formula & symmetry & case & method & result & experimental value \\
\hline
TaW2Mo intermetallic & P2/m, monoclinic & +2% [010] uniaxial strain, lateral dimensions fixed & WC & density of states within about 0.2 eV of the Fermi level 0.386 states/eV per atom; mean Fermi velocity 7.601 10⁵ m/s & - \\
scandium(III) nitride & Fm-3m, cubic & P = 9 GPa & GGA-PBEsol & volume 10.7 Å³/atom & ScN (Fm-3m) at ambient pressure: volume = 11.46 Å³/atom (diffraction) \\